First-principles data

Q: What does GGA-PBEsol give for C54 TiSi2 in Fddd (at 2 GPa)?
A: The density of electronic states g(E) within roughly 0.2 eV on either side of the Fermi level is 0.360 states/eV per atom, the orientationally averaged unscreened plasma frequency is 5.189 eV and the (ρλ)_avg over directions is 12.06 10⁻¹⁶ Ω m².
In the lab, TiSi2 (Fddd) at ambient pressure shows a plasma energy of 4.2 eV (Drude fit to optical constants).

Task: estimate the GGA-PBEsol result for rocksalt HfN in Fm-3m (under biaxial strain of +1% in the (001) plane).
Answer: volumetric mass density 13.79 g/cc, average distance from each atom to its closest neighbor 2.242 angstrom, smallest first-neighbour distance of nitrogen 2.242 angstrom, longest N bond length in the first coordination shell 2.273 angstrom and (001) out-of-plane strain -0.377 %
Experimentally, unstrained HfN (cubic, Fm-3m) has a density of 13.94 g/cm³ (theoretical (X-ray) density).

Task: estimate the DFT-LDA result for AlBN$_{2}$ in R3m (under biaxial strain of +1.5% in the (0001) plane).
Answer: harmonic average of the effective mass of holes over crystal directions 0.845 m₀, strain energy 6.580 meV atom⁻¹ and mean in-plane stress (negative in compression) 8.785 GPa

Q: What does GGA-PBEsol give for Ca$_{3}$PbSe$_{4}$ in Pm-3m (remark: doubtful)?
A: The static relative permittivity is 23.1.

Q: What does SevenNet-0 (machine-learned potential) give for rhombohedral NaN$_{3}$ (uniaxial strain ε = +2% along [11-20])?
A: The strain energy is 0.509 meV atom⁻¹ and the σ (uniaxial, tension positive) is 0.520 GPa.

Q: What does GGA-PBEsol give for HfMoN in P3m1 (remark: without LO-TO splitting)?
A: The highest-frequency Γ mode without LO–TO splitting is 572 cm⁻¹.

Task: estimate the PBE+D3 result for AgGaTe2 in I-42d.
Answer: m$_{e}$* 0.04 m₀

Task: estimate the r²SCAN result for AlB2-type YB2 in P6/mmm.
Answer: intrinsic resistivity at 300 K 14.6 μΩ·cm
In experiments on YB2 (P6/mmm), the resistivity is 39 μΩ cm (298 K).

Q: What does GGA-PBEsol give for Al$_{6}$PN$_{5}$ in P31m (remark: doubtful)?
A: The harmonic average of the effective mass of holes over crystal directions is 0.788 m₀.

Q: What does GGA-PBEsol give for HfNbC2 in P4/nmm (2 + 2 superlattice)?
A: The volumetric mass density is 10.58 g/cc, the average distance from each atom to its closest neighbor is 2.232 angstrom, the a is 3.204 angstrom, the c lattice constant is 9.032 angstrom, the average distance d$_{avg}$ from Hf to the 6 nearest atoms is 2.274 angstrom and the average distance d$_{avg}$ from Nb to the 6 nearest atoms is 2.252 angstrom.

Q: What does GGA-PBEsol give for InAl$_{2}$N$_{3}$ in P3m1?
A: The atomic volume is 12.1 Å³/atom.

Q: What does GGA-PBE give for ordered In$_{0.5}$Al$_{0.5}$P$_{0.5}$Sb$_{0.5}$ in P3m1 (lattice fixed to that of GaAlPSb)?
A: The density of electronic states g(E) within roughly 0.2 eV on either side of the Fermi level is 0.117 states/eV per atom.

Q: What does GGA-PBEsol give for Sr$_{2}$Si in Pnma?
A: The bulk modulus B is 31 GPa.

Task: estimate the GGA-PBE result for GaB$_{2}$N$_{2}$P in P3m1.
Answer: harmonic average of the effective mass of holes over crystal directions 0.376 m₀

Task: estimate the GGA-PBEsol result for AlBNP in P3m1 (uniaxial strain ε = -1% along [1-100]).
Answer: bulk modulus B 176 GPa

Q: What does PET-MAD-S 1.6 (machine-learned potential) give for L10 PtZn in P4/mmm?
A: The bulk modulus B is 179 GPa.

Q: What does GGA-PBEsol give for zinc-blende AlAs in F-43m (at 2 GPa)?
A: The elastic stiffness constant C$_{44}$ is 52.22 GPa, the isotropic Poisson ratio (VRH) is 0.289, the longitudinal acoustic velocity (polycrystalline average) is 5.937 km s⁻¹, the transverse sound velocity v$_{t}$ of the polycrystalline aggregate is 3.236 km s⁻¹ and the Debye temperature (elastic) is 381.8 K.
When AlAs (F-43m) at ambient pressure is measured, the Poisson's ratio is 0.27 and the longitudinal speed of sound is 5.7 km/s (approximate, derived from GaAs/AlAs superlattice line frequencies with elastic model, along growth axis, Raman folded acoustic phonons). When AlAs (sphalerite, F-43m) at ambient pressure is measured, the Debye temperature is 417 K. When AlAs (zinc blende, F-43m) at ambient pressure is measured, the C44 is 59.5 GPa (300 K).

Q: What does GGA-PBEsol give for IrCu in P4/mmm?
A: The E$_{form}$ is 0.29 eV/atom.

Task: estimate the SevenNet-l3i5 (machine-learned potential) result for Ir.
Answer: G$_{Hill}$ 122.7 GPa, Young's modulus (Voigt–Reuss–Hill average) 329.9 GPa, elastic stiffness constant C$_{11}$ 461.6 GPa, elastic stiffness constant C$_{12}$ 300.5 GPa, elastic stiffness constant C$_{44}$ 162.6 GPa and isotropic Poisson ratio (VRH) 0.345
When it is measured, the shear modulus is 210 GPa (fcc, 293 K), the Young's modulus is 520 GPa (fcc), the C11 is 580 GPa (single crystal, 300 K), the C12 is 242 GPa (single crystal, 300 K), the C44 is 256 GPa (fcc, 298 K) and the Poisson's ratio is 0.26 (fcc, 298 K, annealed).

Q: What does DFT-LDA give for ordered Nb$_{0.5}$Ta$_{0.5}$C in P4/nmm?
A: The density of electronic states g(E) within roughly 0.2 eV on either side of the Fermi level is 0.342 states/eV per atom.

Task: estimate the PBE0 result for Ga$_{2}$AsN in P-4m2 (remark: doubtful: the k-mesh, or the interpolation on it, may be too coarse).
Answer: computed minimum vertical band gap 0.536 eV

Q: What does GGA-PBEsol give for PtRu$_{3}$ in Pmmm (lattice fixed to that of PtCu$_{3}$)?
A: The intrinsic resistivity at 300 K is 6.3 μΩ·cm.

Task: estimate the SevenNet-l3i5 (machine-learned potential) result for WVN in R3m.
Answer: G$_{Hill}$ 39.14 GPa, Young's modulus (Voigt–Reuss–Hill average) 111.8 GPa, elastic stiffness constant C$_{11}$ 363.2 GPa, elastic stiffness constant C$_{12}$ 261.5 GPa, elastic stiffness constant C$_{13}$ 198.5 GPa and elastic stiffness constant C$_{33}$ 320.3 GPa

Q: What does GFN1-xTB (tight binding) give for Pd (under 2 GPa)?
A: The atomic volume is 15.6 Å³/atom.
In experiments on Pd (Fm-3m) at ambient pressure, the volume is 14.71 Å³/atom (diffraction).